First-principles data

Formula; Symmetry; Case; measured; Functional; Remark; Result
Co2KSb2; I4/mmm; -; -; GGA-PBEsol; -; net magnetic moment 0.00 μB per atom
Li2MgC2O6; R3; -; -; r2SCAN+rVV10; -; formation energy -2.09 eV per atom
PdCl3; R-3c; -; -; HSE06 hybrid DFT; -; calculated least direct gap 0.57 eV
VCr4FeS8; P2/m; -; -; HSE06 hybrid DFT; -; formation energy -1.11 eV per atom
TaScEu2N4; P2/m; -; -; r2SCAN meta-GGA; -; formation energy -1.58 eV per atom
HgAgSBr; P2/m; -; HgAgSBr (Pmma): volume = 26.49 Å³/atom (diffraction); r2SCAN+rVV10; -; volume 25.5 Å³ per atom
CuAu7; R3; -; -; r2SCAN meta-GGA; -; volume 17.2 Å³ per atom
GaNa9S6; I-4; -; -; r2SCAN meta-GGA; -; "density 2.13 g/cm³; cohesive energy 3.10 eV/atom"
Au2Ni3Hf; R3m; -; -; r2SCAN meta-GGA; -; "density 14.61 g/cm³; energy above competing phases 14 meV/atom; cohesive energy 4.86 eV/atom; states at Fermi level 0.52 per eV per atom"
NaCsTe3; Cmc21; spin polarization neglected; -; r2SCAN+rVV10; -; calculated least direct gap 1.20 eV
Heusler InPd2Gd; -; -; -; r2SCAN meta-GGA; -; "density 10.27 g/cm³; energy above competing phases 31 meV/atom; cohesive energy 4.46 eV/atom; states at Fermi level 0.53 per eV per atom"
Tl2SiTeO6; P-31c; compare: mixture; -; LDA against the same mixture; -; energy in LDA above the mixture of its competing phases -16 meV per atom
Ta2HfMgO6; P1; -; -; GGA-PBE; -; formation energy -2.49 eV per atom
CeNi4Ga; Cmmm; -; -; r2SCAN meta-GGA; the magnetic order is undecided; net magnetic moment 0.00 μB per atom
SrCa4La2Hg; P4/mmm; -; -; r2SCAN meta-GGA; -; "density 3.71 g/cm³; energy above competing phases 45 meV/atom; cohesive energy 2.43 eV/atom; states at Fermi level 0.87 per eV per atom"
Ti2CsICl4; Cmmm; -; -; r2SCAN+U+rVV10; -; net magnetic moment 0.00 μB per atom
Yb7Pb3O2; I4/mmm; -; -; r2SCAN meta-GGA; -; formation energy -1.55 eV per atom
Ba2SiO3S; Cmc21; -; -; GGA-PBE; -; "density 4.23 g/cm³; energy above competing phases 147 meV/atom; cohesive energy 5.56 eV/atom"
InNaCs2I6; Fm-3m; -; -; r2SCAN+rVV10; -; volume 42.8 Å³ per atom
MnP2O6; C2; -; MnP2O6 (C2/c): volume = 12.59 Å³/atom (diffraction); r2SCAN+rVV10; -; volume 13.2 Å³ per atom
BiBa3N; Pm-3m; -; -; r2SCAN+rVV10; -; formation energy -1.02 eV per atom
ZnAl4TcSe8; P-4; -; -; r2SCAN+rVV10; -; "density 4.38 g/cm³; energy above competing phases 146 meV/atom; cohesive energy 3.97 eV/atom"
BaFeO2F; P63/mmc; -; -; HSE06 hybrid DFT; -; calculated band gap 3.28 eV
BaCuBi; P63/mmc; -; -; HSE06 hybrid DFT; -; net magnetic moment 0.00 μB per atom
MoTl2Cl6; I4/mmm; -; -; r2SCAN+U; -; "largest atomic moment 1.43 μB; magnetisation 0.00 T; lead of parallel spins over the best other order -4 meV per magnetic atom"
HgNa4As2; Immm; -; -; DD-RSH-CAM with spin-orbit coupling; -; calculated band gap 1.66 eV
soda niter (NaNO3); -; -; volume = 12.28 Å³/atom (diffraction); GGA-PBE; -; volume 13.2 Å³ per atom
MgZr2; I4/mmm; -; -; r2SCAN meta-GGA; -; "density 4.92 g/cm³; energy above competing phases -3 meV/atom; cohesive energy 4.37 eV/atom; states at Fermi level 0.77 per eV per atom"
PrB2O4Cl; P-1; -; volume = 13.12 Å³/atom (diffraction); r2SCAN meta-GGA; -; volume 13.2 Å³ per atom
Rb2AuAs; Cmcm; -; -; GGA-PBE; -; calculated least direct gap 0.96 eV
Sc2MnO4; Fd-3m; double counting: following, kelvin: 600; -; PBEsol+DMFT at 600 K, paramagnetic; -; "gap of the paramagnet by DMFT 3.9 eV; paramagnet's largest lasting local moment along one axis by DMFT 4.8 μB; largest instantaneous local moment along one axis by DMFT 4.85 μB"
UO3; Pm-3m; -; density = 6.69 g/cm³ (δ, cubic); r2SCAN meta-GGA; -; "density 6.69 g/cm³; energy above competing phases -71 meV/atom; cohesive energy 6.72 eV/atom"